DFT results

Within SevenNet-l3i5 (machine-learned potential), Co₅NiGe₃Si₃ (space group Imm2) (remark: doubtful: it relaxed to a cell whose proportions differ from the given one's by over 8%) is found to have a V/N of 12 A^3/atom.

Within PET-OMat-S+D3(BJ) (machine-learned potential), WMoS2Se2 (space group Pm) is found to have a V/N of 19 A^3/atom.

Within Stillinger-Weber (force field), ordered Cd₀.₇₅Zn₀.₂₅S (space group P3m1) (under biaxial strain of +2.4% in the (0001) plane) is found to have a V/N of 24 A^3/atom.

Co4GeSi3 (space group R3) (at 3 GPa) was studied in DFT-PBEsol, where its V/N equals 11 A^3/atom.

ordered Ca₀.₅Sr₀.₅TiO₃ (space group Amm2) (under biaxial strain of -1% in the (001) plane) was studied in DFT-PBEsol, where its V/N equals 12 A^3/atom.

Within PET-OMat-S (machine-learned potential), RuCuAl₂ (space group Amm2) (under biaxial strain of -1% in the (001) plane) is found to have a V/N of 13 A^3/atom.

Ca₃SiTe (space group P6̄m2) was studied in WC, where its V/N equals 29 A^3/atom.

In the lab, InN (P63mc) shows a volume of 15.39 Å³/atom (diffraction). Within DFT (LDA), wurtzite InN (space group P63mc) is found to have a V/N of 15 A^3/atom.

Within PET-MAD-S 1.6+D3(BJ) (machine-learned potential), ordered GaTe₀.₂₅Se₀.₇₅ (space group P3̄m1) is found to have a V/N of 26 A^3/atom.

Experimentally, unstrained BaBiO3 (C2/m) has a volume of 16.51 Å³/atom (diffraction). Within PET-OMAD-S (machine-learned potential), monoclinic BaBiO3 (space group C2/m) (-1% uniaxial strain along [010]) is found to have a V/N of 16 A^3/atom.

AlBNP (space group P6̄m2) (under biaxial strain of +1% in the (0001) plane) was studied in PBE+D3(BJ), where its V/N equals 14 A^3/atom.

Within DFT-PBEsol, Ti₂N₂S (space group Cmc2₁) is found to have a V/N of 18 A^3/atom.

Within DFT-r2SCAN, tungsten monoxide (WO) (space group Pm3̄m) is found to have a V/N of 12 A^3/atom.

MnCd2Zn5O8 (space group P3m1) was studied in SevenNet-0 (machine-learned potential), where its V/N equals 14 A^3/atom.

Within DFT-PBE, Sc₂RuBiO₆ (space group R3) (under biaxial strain of -1.5% in the (0001) plane) is found to have a V/N of 13 A^3/atom.

Pd₃Fe (space group C2/m) was studied in DFT-PBEsol, where its V/N equals 14 A^3/atom.

Measurements on HgTe (F-43m) find a volume of 34.01 Å³/atom (diffraction). wurtzite mercury telluride (space group P6₃mc) was studied in DFT-PBEsol, where its V/N equals 35 A^3/atom.

As measured, unstrained BN (F-43m) has a volume of 5.91 Å³/atom (diffraction). w-boron nitride ([0001] axis strained uniaxially by +1.5%) was studied in DFT (LDA), where its V/N equals 6 A^3/atom.

Within DFT-PBEsol, Ti2W2CN (space group I-4m2) is found to have a V/N of 12 A^3/atom.

SnC (space group P63mc) (started as P63mc) was studied in r2SCAN+rVV10, where its V/N equals 16 A^3/atom.

Si3Ge5 (space group Pm) (+1% biaxial strain in the (010) plane) was studied in DFT-PBEsol, where its V/N equals 22 A^3/atom.

Within PBE+D3(BJ), HfNbSe₄ (space group P2/m) is found to have a V/N of 22 A^3/atom.

Within DFT (LDA), HfZr3Se8 (space group P-4m2) (at 2 GPa) is found to have a V/N of 22 A^3/atom.

NaY₂CuS₄ (space group Cmcm) was studied in DFT-PBEsol, where its V/N equals 21 A^3/atom.